[HSE06] orthorhombic Ir2Eu2GeC [#71]: calculated bandgap energy = 0.00 eV
[HSE06] Ag2MgGeTe4 [I-42m]: calculated bandgap energy = 0.81 eV
[HSE06] monoclinic FeZn2SbO6 [#11]: calculated bandgap energy = 3.42 eV
[HSE06] K2As2Se3S [P1]: calculated bandgap energy = 2.11 eV
[HSE06] trigonal IrLiKBr6 [#163]: calculated bandgap energy = 1.01 eV
[HSE06] monoclinic TaCuO3 [#12]: calculated bandgap energy = 2.88 eV [experiment: TaCuO3 (R-3c): band gap = 2.23 eV (powder, diffuse reflectance)]
[r2SCAN] MgTiPt4Zn2 [P4/mmm]: calculated bandgap energy = 0.00 eV
[r²SCAN+U] monoclinic VP2O7 [#14]: calculated bandgap energy = 1.01 eV
[HSE06] CuSb2F12 [P-1]: calculated bandgap energy = 4.72 eV
[r2SCAN] hexagonal Ag3Mg [#194]: calculated bandgap energy = 0.00 eV
[r2SCAN] monoclinic CoLaGeSi [#11]: calculated bandgap energy = 0.00 eV
[GW (G0W0@r²SCAN)] Ba3P4 [Fdd2]: calculated bandgap energy = 1.29 eV
[r2SCAN] hexagonal VNdGe3 [#194] (remark: 4f levels left out): calculated bandgap energy = 0.00 eV
[r2SCAN] tetragonal Ni4CaSi2 [#136]: calculated bandgap energy = 0.00 eV
[HSE06] MnInF3 [P-1]: calculated bandgap energy = 2.05 eV
[r2SCAN] Ti5Fe4Ru [P4/mmm]: calculated bandgap energy = 0.00 eV
[HSE06] hexagonal Po2Se [#186]: calculated bandgap energy = 0.70 eV
[HSE06] C6H16Cl2N2O3 [P21]: calculated bandgap energy = 6.90 eV
[HSE06] BaCa2(AsO4)2 [R-3]: calculated bandgap energy = 5.99 eV
[r2SCAN] orthorhombic Au3Rh2Ca8 [#65]: calculated bandgap energy = 0.00 eV
[HSE06] C16H19N2Sb [P-1]: calculated bandgap energy = 3.02 eV
[HSE06] monoclinic C6H5BrN2O [#14]: calculated bandgap energy = 4.33 eV
[r²SCAN+rVV10] tetragonal Ag3Te2 [#99]: calculated bandgap energy = 0.00 eV
[HSE06] orthorhombic MoVSr2O6 [#67]: calculated bandgap energy = 0.70 eV